DFT results

Compound  Space group  System  Method  Remark  Result  expt.
Pt₅PdTe₁₂  C2/m, no. 12  -  rev-vdW-DF2  -  enthalpy of formation -0.34 eV/atom  -
InGa₅P₃Sb₃  P3m1, no. 156  -  DFT-r2SCAN  -  V/N 25.4 Å3/atom  -
RbFeF₆  R3̄m, no. 166  ↑↑↓ spin order  DFT-r2SCAN  -  magnetic moment 0.12 μB per atom  -
Ba₃SrFe₂Se₉  P3m1, no. 156  -  HSE12s  not the ground state  calculated energy gap 0.00 eV  -
MgCo4Ga3  R-3m  -  DFT-r2SCAN  -  V/N 11.8 Å3/atom  -
C₆H₈As₂  P2₁/c, no. 14  at a pressure of 8 GPa  HISS+SOC  -  calculated min. direct gap 1.731 eV; directionally averaged hole effective mass (harmonic mean) 0.370 m_0  -
ThPb  P4/mmm, no. 123  -  PBEsol+SOC  -  enthalpy of formation -0.36 eV/atom  -
K2NiF4-type dicalcium germanate  -  -1.5% equibiaxial strain in (001)  DFT-r2SCAN  -  V/N 11.5 Å3/atom  unstrained Ca2GeO4 (Pnma): volume 14.46 Å³/atom (295 K, diffraction)
BaAsTe₂F  C2/m, no. 12  with the lattice vectors of BaSbTe₂F  HSE06+D3(BJ)  -  calculated min. direct gap 0.473 eV  -
Ru₄CoNi₃  Imm2, no. 44  -  vdW-DF  -  magnetic moment 0.13 μB per atom  -
Pt₇Pb  Fm3̄m, no. 225  ε_biax = +2% in the (110) plane, all other strains zero  SevenNet-0 (machine-learned potential)  -  E_strain 14.20 meV per atom; direction-averaged in-plane stress σ_ip (positive for tension) 6.722 GPa  -
Mg₂ZnBN₃  P6₃/mmc, no. 194  -  DFT-PBEsol  -  bulk modulus B 117 GPa  -
Zr₅GaCd₂  I4/mcm, no. 140  -  PET-OMat-S (machine-learned potential)  -  V/N 21.7 Å3/atom  -
Ni₃Au₂Ga  Cmmm, no. 65  -  PET-OMat-S (machine-learned potential)  -  bulk modulus B 160 GPa  -
ordered SnTe₀.₂₅S₁.₇₅  P3m1, no. 156  +3% equibiaxial strain in (0001)  MACE-MPA-0+D3(BJ) (machine-learned potential)  -  E_strain 17.78 meV per atom; direction-averaged in-plane stress σ_ip (positive for tension) 3.785 GPa  -
AlB2-type niobium diboride  -  -  optB88-vdW  -  electronic DOS in a window of about ±0.2 eV centered on the Fermi energy 0.359 states/eV per atom; mean magnitude of the group velocity on the Fermi surface 7.982 10⁵ m/s; polycrystalline shear modulus in the Voigt-Reuss-Hill approximation 194.0 GPa; VRH-averaged elastic modulus E 473.6 GPa; elastic tensor component C11 574.3 GPa; elastic tensor component C12 116.0 GPa  Young's modulus 630 GPa